Computed values

Compound	Symmetry	Case	Theory	Remark	Result	experiment
BaSiO3	R-3m	-1.5% biaxial strain in the (0001) plane	PBEsol	-	hole mass (harmonic mean over directions) 2.024 m_e; mean in-plane stress, positive in tension -5.852 GPa	-
KAgC2N2	R-3m	-	PET-OMAD-S (machine-learned potential)	-	volume 23.6 Å³ per atom	KAgC2N2 (P-31c): volume 23.02 Å³/atom (diffraction)
L10 PtFe	-	at 2 GPa	PBEsol	-	lattice constant a 2.676 Å; lattice constant c 3.710 Å; density 15.69 g/cm³; mean distance to the nearest neighbour 2.650 Å; shortest distance from Fe to its first shell of neighbours 2.650 Å; longest distance from Fe to its first shell of neighbours 2.676 Å	PtFe (tetragonal, P4/mmm) at ambient pressure: a = 2.72, c = 3.72 Å (primitive tetragonal cell, X-ray powder diffraction); PtFe (tetraferroplatinum, tetragonal, P4/mmm) at ambient pressure: density 15.16 g/cm³
chromium ruthenium phosphide CrRuP	Pnma	-	HSE06	-	computed band gap 0.29 eV	-
Li$_2$SiF$_6$	P321	-	r2SCAN	-	density 2.986 g/cm³; mean distance to the nearest neighbour 1.751 Å; lattice constant a 8.165 Å; lattice constant c 4.506 Å; mean distance from the Si site to its 6 nearest neighbours 1.694 Å	density 2.8 g/cm³ (hexagonal), a = 8.219, c = 4.558 Å (trigonal, X-ray diffraction)
beryllium carbide Be$_2$C$_3$	Pnnm	-	r2SCAN	-	energy of formation 0.24 eV per atom	-
Pb$_4$Si$_7$C	P3m1	-	r2SCAN+SOC	-	energy of formation 0.67 eV per atom	-
intermetallic Nb$_{10}$Pb$_7$	P-31m	-	r2SCAN	-	density of states within about 0.4 eV of the Fermi level 0.596 states/eV per atom	-
platinum selenide Pt$_3$Se	Cmcm	at 4 GPa	PET-OMAD-S (machine-learned potential)	-	volume 15.8 Å³ per atom	-
Si$_2$C$_3$	Imma	+1.6% biaxial strain in the (010) plane	rVV10	doubtful: the k-mesh, or the interpolation on it, may be too coarse	density of states within about 0.2 eV of the Fermi level 0.234 states/eV per atom	-
intermetallic PuSn$_3$	Pm-3m	-	LDA	not the ground state	bulk modulus 77 GPa	-
karrooite (Ti$_2$MgO$_5$)	Cmcm	-0.8% biaxial strain in the (010) plane	rigid-ion Morse (force field)	-	volume 11.5 Å³ per atom	unstrained Ti2MgO5 (Cmcm): volume 11.37 Å³/atom (diffraction)